Calculated properties

Within rSCAN, Zr2GeSiO8 (I-4) is found to have a calculated band gap of 4.8 eV.
K2TaNbO6 (P4/mmm) was studied in HSE06@PBE, where its calculated smallest direct gap equals 3.841 eV.
SiO2 (I41/amd) was studied in AM05, where its energy relative to the P1 structure equals 37.52 meV/atom.
MgLaLuO4 (I4mm) was studied in MS2, where its calculated smallest direct gap equals 3.184 eV.
Within PET-MAD-S 1.6 (machine-learned potential), chalcopyrite ZnSiAs2 is found to have a volume of 22 Å³/atom.
When SrTiO3 (Pm-3m) at ambient pressure is measured, the volume is 11.91 Å³/atom (diffraction). Within DFT-r2SCAN, cubic SrTiO3 (Pm-3m) (at 4.5 GPa) is found to have a volume of 12 Å³/atom.
Within DFT-PBEsol, KLaHfSnO6 (P4mm) (under biaxial strain of +2.4% in the (001) plane) is found to have a calculated smallest direct gap of 3.030 eV.
HgCd3S2Se2 (P3m1) (+3% biaxial strain in the (0001) plane) was studied in DFT-PBEsol, where its strain normal to the (0001) plane equals -2.745 %.
Within MACE-MPA-0 (machine-learned potential), In3GaAs4 (Amm2) (at 4 GPa) is found to have a volume of 27 Å³/atom.
SnSi2CGe2 (P3m1) was studied in PET-MAD-S 1.6 (machine-learned potential), where its volume equals 19 Å³/atom.
Si3C2Ge (I-4m2) was studied in PET-OMAD-S (machine-learned potential), where its bulk modulus equals 151 GPa.
Within DFT-PBE, MnWSb2 (P-3m1) (remark: doubtful) is found to have a spin polarisation near the Fermi level of -53.00 %.